Computed values

Compound  Space group  Case  Method  V/N [Å3/atom]  expt.
orthorhombic WMnZn  Ama2  -  r²SCAN  13.0  -
monoclinic Ta<sub>3</sub>Nb<sub>3</sub>C<sub>2</sub>N<sub>4</sub>  Cm  at 5 GPa  PET-MAD-S 1.6 (machine-learned potential)  10.6  -
Cu2InAlO4  C2/m  +1% biaxial strain in the (001) plane  SevenNet-0 (machine-learned potential)  12.4  -
In4B3P7  Cm  -  LDA  18.3  -
monoclinic Hf<sub>2</sub>Sn<sub>2</sub>S<sub>7</sub>Se  Cm  +1% biaxial strain in the (001) plane  PBEsol  23.5  -
monoclinic PbHg<sub>3</sub>Se<sub>2</sub>Te<sub>2</sub>  Pm  -  PBE  35.9  -
monoclinic Pt<sub>3</sub>NiGe<sub>2</sub>Si<sub>2</sub>  Pm  -  PET-OMat-S (machine-learned potential)  15.4  -
Nb2AlC MAX phase  P63/mmc  -  PBEsol  14.3  -
Cd3HgZn2Te6  P3m1  at 3 GPa  PET-MAD-S 1.6 (machine-learned potential)  30.9  -
rock-salt NaBr  Fm-3m  +4.5% biaxial strain in the (001) plane  r²SCAN+D4  27.4  unstrained NaBr (Fm-3m): volume 26.64 Å³/atom (diffraction)
trigonal InB<sub>5</sub>N<sub>6</sub>  P3m1  -  PBE  7.4  -
orthorhombic GeSiO<sub>4</sub>  Fmmm  at 6 GPa  rigid-ion Morse (force field)  18.6  -
SnSiO4  Cmmm  -  MACE-MPA-0 (machine-learned potential)  10.2  -
corundum-type Ti<sub>2</sub>O<sub>3</sub>  -  -  r²SCAN  10.4  volume 10.44 Å³/atom (diffraction)
InGaAlN3  P3m1  -  optB88-vdW  12.9  -
tetragonal Ba<sub>2</sub>TiSnO<sub>6</sub>  P4/mmm  -  MACE-MPA-0 (machine-learned potential)  13.8  -
Ir6Pt  R-3m  -  PBE  14.6  -
rock salt CsCl  Fm-3m  at 3 GPa  LDA  34.0  CsCl (Fm-3m) at ambient pressure: volume 43.24 Å³/atom (diffraction)
orthorhombic MgZnSnO<sub>4</sub>  Pmma  -  PBE  12.0  -
rhombohedral SnZnS<sub>2</sub>  R3m  -  LDA  22.9  -
monoclinic Ge<sub>5</sub>SSe<sub>2</sub>Te<sub>2</sub>  Cm  -4.5% biaxial strain in the (001) plane  PBEsol  22.2  -
rhombohedral BaSr<sub>2</sub>P<sub>2</sub>O<sub>8</sub>  R-3m  +3% biaxial strain in the (0001) plane  PBE  14.5  -
Co4Cu  Cm  -1% uniaxial strain along [100]  PBEsol  10.5  -
trigonal GePbC  P3m1  -  PBEsol  19.4  -